{"formula": "α-PtO2", "sg": "P-3m1", "case": "sheet, 4 layers", "xc": "rev-vdW-DF2", "ionization energy [eV]": 7.19}
{"formula": "silica (SiO2)", "case": "(100) surface slab, ≈8 Å thick, O → Se substitution at the outermost O sites", "xc": "DFT-LDA", "ionization energy [eV]": 5.87}
{"formula": "NaBiS2", "case": "(11-20) film, about 8 Å thick ({110} on the underlying cubic axes), with Sb for the outermost Bi", "xc": "GGA-PBEsol", "ionization energy [eV]": 4.83}
{"formula": "Ga3Al2AsSb4(010) slab", "sg": "No. 8", "case": "8.6 Å slab", "xc": "DFT-LDA", "ionization energy [eV]": 4.88}
{"formula": "In2SeS", "sg": "Pmn21", "case": "(100) surface, 6.1 Å film", "xc": "SCAN", "ionization energy [eV]": 5.58}
{"formula": "3R-tungsten disulfide", "sg": "No. 160", "case": "atomically thin sheet, 2-layer stack", "xc": "rVV10", "remark": "doubtful", "ionization energy [eV]": 5.32, "measured": "WS2 (R3m): ionisation energy = 5.74 eV (film, 1 layer)"}
{"formula": "bismuth disulfide (BiS2)", "sg": "No. 12", "case": "(001) slab, 4.4 Å slab", "xc": "GGA-PBEsol", "ionization energy [eV]": 5.52}
{"formula": "KHgAs", "sg": "P63/mmc", "case": "(11-20) surface, 6.8 Å film", "xc": "GGA-PBEsol", "ionization energy [eV]": 3.93}